{"compound": "tetragonal CsO2", "space_group": "I4/mmm, #139", "method": "r2SCAN+D4", "formation energy [eV/atom]": -0.97, "experiment": "formation enthalpy -286.2 kJ/mol (298.15 K, National Bureau of Standards evaluation of measured thermochemical data)"}
{"compound": "pyrite-type SiP2", "space_group": "Pa-3, #205", "method": "r2SCAN-L", "formation energy [eV/atom]": -0.10}
{"compound": "BiTeI", "space_group": "P3m1, #156", "method": "PET-MAD, harmonic, on a structure that the potential relaxed and DFT didn't", "remark": "without LO-TO splitting", "highest zone-center phonon frequency [cm-1]": 150, "experiment": "highest zone-centre phonon 150 cm⁻¹ (trigonal layered ambient-pressure phase, single crystal, polarised Raman spectroscopy)"}
{"compound": "monoclinic ZrO2", "space_group": "P21/c", "method": "PBEsol", "formation energy [eV/atom]": -3.52, "experiment": "formation enthalpy -258.5 kcal/mol, or -3.737 eV/atom (monoclinic, 298 K)"}
{"compound": "CdSb", "space_group": "Pbca, #61", "method": "LAK", "formation energy [eV/atom]": -0.15, "experiment": "formation enthalpy -14.4 kJ/mol (298 K)"}
{"compound": "β-K2CrO4", "method": "revPBE+D3", "computed least direct gap [eV]": 2.99}
{"compound": "Fe3C-type Pd3Si", "method": "MS2", "lattice constant a [Å]": 5.757, "lattice constant b [Å]": 7.543, "lattice constant c [Å]": 5.242, "experiment": "a = 5.735, b = 7.555, c = 5.26 Å (diffraction, on the paper's own axes)"}
{"compound": "chalcopyrite CuGaS2", "space_group": "I-42d", "method": "revPBE+D3", "electronic permittivity": 8.25, "experiment": "electronic permittivity 6.15 (298 K)"}